First-principles data

Experimentally, CsPbI3 (Pnma) has a = 8.864, b = 12.484, c = 8.578 Å (295 K, diffraction, on the paper's own axes). At the PBEsol level, δ-CsPbI₃ [Pnma, #62] shows an a-axis length of 10.42 Å, a lattice parameter b of 4.761 Å, a cell length c of 17.65 Å, a density ρ of 5.464 g/cm3, an average nearest-neighbor distance of 3.292 Å and a minimum interatomic distance of 3.077 Å.

At the revPBE level, SrAgCoAs2 [P4/nmm] shows a mean density of states in a window of roughly ±0.2 eV centred on E_F of 0.494 states/eV per atom.

According to PET-MAD-S 1.6 (machine-learned potential), Sb2GaAl2As5 [Cm] has an average volume per atom of 25.7 Å3/atom.

At the PBEsol level, Hg₂As₃I [C2/c, #15] shows a bulk modulus B_0 of 43 GPa.

At the MACE-MPA-0+D3(BJ) (machine-learned potential) level, Zr₂SnGeO₈ [I4̄2m, #121] shows an average volume per atom of 11.1 Å3/atom.

According to PBE, Sn substituting for Al in VCr2AlO6 [R3] (1 in 4) (remark: not the ground state) has a total spin moment m_s of the cell of 33 μ_B and a max. atomic spin moment m_s of 2.487 μ_B.

At the LDA level, NaSbO₂(001) [C2/c, #15] (10.9 Å film) (remark: doubtful: it includes the strain energy of another functional's geometry) shows a surface energy per unit area of 0.56 J/m^2.

At the LDA level, a 2D slab of SnBiSbTe₄ [R3m, #160] (1 layer) shows a formation energy of -0.16 eV atom⁻¹.

According to rSCAN, NiSO [R3m] has a calculated energy gap of 0.00 eV.

When La2O3 (Ia-3) is measured, the volume is 18.62 Å³/atom (diffraction). According to PBE, hexagonal La2O3 [P-3m1] has an average volume per atom of 16.6 Å3/atom.

At the LDA level, ScBiSb₂Te₆ [Pm, #6] shows a hole eff. mass (directional harmonic avg.) of 0.109 m₀ and a mixing energy relative to BiSbTe₃ and ScSbTe₃ in the P2/m structure of -1.480 meV/atom.

According to PBEsol, a neutral O interstitial in InGa2Al3N6 [Cm] (36-atom cell) has a largest atomic shift in the host crystal of 0.665 Å.

According to PBE, the (0001) surface of 4H-Ge [P63/mmc] (6.6 Å film, hydrogen-capped) has a calculated energy gap of 0.55 eV.

According to PBE, a neutral Ta-on-Ti antisite (site 2 of 2) in Ti2TaRuAl8 [Amm2] (36-atom cell) has an avg. 1NN radial relaxation around the defect (+ outward, − inward) of 0.005 Å and a largest atomic shift in the host crystal of 0.016 Å.

Experiment gives bulk WS2 (3R, R3m) a smallest direct gap of 2.06 eV (77 K, A exciton transition energy, exciton binding not added). According to PW91, a 2D slab of rhombohedral WS₂ (1 layer) has a calculated E_g (direct) of 1.927 eV.

According to PBE, RuCo [P2/m, #10] has an average volume per atom of 12.3 Å3/atom.

According to PBE, PtCoOSe(112̄0) [R3m, #160] (9.4 Å film) has a work function φ of 5.08 eV.

According to PBEsol, the (110) surface of tetragonal zircon BiVO4 [I41/amd] (5.2 Å film) has a surface energy per unit area of 0.46 J/m^2.

According to PBEsol, KNaLi₆Pb₂O₈ [P1, #1] has a formation energy of -1.56 eV atom⁻¹.

According to CHGNet 0.3.0+D3(BJ) (machine-learned potential), CdZnS2 [P3m1] has an average volume per atom of 22.1 Å3/atom.

According to PET-OMAD-S (machine-learned potential), a neutral Ti vacancy defect (VTi) (next to 6 N) in Ti₃CN₂ [P3̄m1, #164] (24-atom cell, from the pure elements) has a ΔE_f of 4.70 eV.

At the r2SCAN level, LaIr₃ [R3̄m, #166] shows an average volume per atom of 18.6 Å3/atom.

According to PBEsol, FeGa₃(001) [P4₂/mnm, #136] (9.7 Å film) has a work function φ of 4.53 eV.

According to PBEsol, a neutral Zr antisite on the Se site (ZrSe) (site 4 of 5) in a sheet of Hf₂ZrSe₅Te (27-atom cell) has a mean density of states in a window of roughly ±0.4 eV centred on E_F of 0.385 states/eV per atom.

At the LDA level, Rb₄CaCd₃Cl₁₂ [Im3̄m, #229] (remark: doubtful: the cell and its end members may not have kept one structure) shows a mixing energy relative to RbCaCl₃ and RbCdCl₃ in the Pm3̄m structure of -0.153 meV/atom.

According to PET-OMat-S+D3(BJ) (machine-learned potential), Sb₄S₃SeTe₂ [Pm, #6] (remark: without LO-TO splitting) has a top zone-centre optical mode of 254 cm⁻¹.

At the PBEsol level, LaFeSi [P4/nmm] shows a mean density of states in a window of roughly ±0.4 eV centred on E_F of 0.827 states/eV per atom.

According to rev-vdW-DF2, HfTiSi₂C₄ [P3m1, #156] has a m_e* of 0.57 m₀.

At the PBEsol level, CdMnZnTe₃(010) [Imm2, #44] (4.4 Å film) shows a calculated energy gap of 0.63 eV.

According to PBE, InScO₃(001) [C2/m, #12] (13.3 Å film) has an ionization energy of 6.38 eV.

At the PET-OMat-S (machine-learned potential) level, W₂MoSi₆ [I4/mmm, #139] shows an average volume per atom of 13.6 Å3/atom.

At the PBE level, a neutral Bi vacancy in BiFe2AlO6 [R3] (40-atom cell) shows an avg. 1NN radial relaxation around the defect (+ outward, − inward) of 0.022 Å and a largest atomic shift in the host crystal of 0.346 Å.